{"compound": "W2MoS4Se2", "space_group": "P3m1", "system": "+1% uniaxial strain along [0001]", "method": "DFT-LDA", "computed minimum direct energy gap [eV]": 1.458}
{"compound": "LuF3", "space_group": "P-3m1, trigonal", "system": "at 8 GPa", "method": "PBE+SOC", "computed minimum direct energy gap [eV]": 6.630}
{"compound": "PtHfS4", "space_group": "P2/m, monoclinic", "system": "-0.8% biaxial strain in the (001) plane", "method": "GLLB-SC", "computed minimum direct energy gap [eV]": 1.421}
{"compound": "In3PAs2", "space_group": "P3m1, trigonal", "method": "LAK", "computed minimum direct energy gap [eV]": 0.526, "expt.": "In3PAs2 (alloy, F-43m): band gap 0.7 eV (0 K, transmission edge and photoluminescence)"}
{"compound": "Ba2SiN2Cl2", "space_group": "C2/m", "system": "at 2 GPa", "method": "HSE", "computed minimum direct energy gap [eV]": 4.348}
{"compound": "Al3As2Sb", "space_group": "P3m1, trigonal", "method": "PBE0", "computed minimum direct energy gap [eV]": 2.104}
{"compound": "In5ScN6", "space_group": "Cm", "method": "HSE", "computed minimum direct energy gap [eV]": 1.468}
{"compound": "CaSO4", "space_group": "Pmn21, orthorhombic", "method": "GGA-PBE", "computed minimum direct energy gap [eV]": 5.948}
{"compound": "Sb2Se3", "space_group": "Pnma, orthorhombic", "method": "r²SCAN+rVV10", "computed minimum direct energy gap [eV]": 1.000, "expt.": "smallest direct gap 1.17 eV (orthorhombic, 298 K)"}
{"compound": "villiaumite (NaF)", "system": "+2% biaxial strain in the (001) plane", "method": "HSE06@PBE", "computed minimum direct energy gap [eV]": 8.523, "expt.": "unstrained NaF (NaCl structure, Fm-3m): band gap 12.0 eV (approximate value)"}
{"compound": "Si3GeO8", "space_group": "C2, monoclinic", "method": "r²SCAN", "computed minimum direct energy gap [eV]": 5.374}
{"compound": "15R-ZnS", "space_group": "R3m", "method": "GGA-PBEsol", "computed minimum direct energy gap [eV]": 2.114, "expt.": "ZnS (cubic, F-43m): band gap 3.68 eV (298 K)"}